First-principles data

- HfGeO4 (hafnium germanate) [No. 115]: revPBE electron effective mass m* 0.26 mₑ
- InAgTe2 [No. 113]: LDA average volume per atom 28 A^3/atom [experiment: InAgTe2 (I-42d): volume = 33.02 Å³/atom (diffraction)]
- Al2SeS [No. 156], in the Ga2SeS lattice: HSE06@PBE calculated lowest direct band-gap energy E_dir 2.875 eV
- B2AlSb3 [No. 44]: r2SCAN electron effective mass m* 0.30 mₑ
- MgHfP2 [No. 166]: PET-OMAD-S (machine-learned potential) Hill-averaged shear modulus GH 48.07 GPa, polycrystalline Young's modulus (Hill) 122.5 GPa, elastic tensor component C11 162.7 GPa, elastic tensor component C12 45.63 GPa, elastic tensor component C13 64.13 GPa, elastic tensor component C33 142.0 GPa
- MgZn2O3 [No. 44], [001]–[100] shear strain: +1.8%: PBEsol calculated energy gap 1.5 eV [experiment: MgZn2O3 (alloy, P63mc): band gap = 3.99 eV (film, optical transmission)]
- SnSi3O8 [Immm]: HSE06@PBE calculated lowest direct band-gap energy E_dir 5.225 eV
- Ba2RuTaO6 [P4/mmm]: PET-OMat-S (machine-learned potential) wavenumber of the lowest-lying optical phonon at the Brillouin zone centre (negative if imaginary) 92.41 1/cm
- LiMnNbO4 [P4322]: PBE E_form -2.2 eV/atom
- Ti2ZnSn [No. 47], external pressure of 3 GPa: PBEsol (remark: without LO-TO splitting) highest Γ-point phonon frequency 277 1/cm
- Th3Ge2 [No. 127], -2.25% biaxial strain in (001), no Poisson relaxation: PBEsol (remark: without LO-TO splitting) highest Γ-point phonon frequency 220 1/cm
- CsCl-type nickel monoaluminide: CHGNet 0.3.0 (machine-learned potential) average volume per atom 12 A^3/atom [experiment: volume = 11.96 Å³/atom (diffraction)]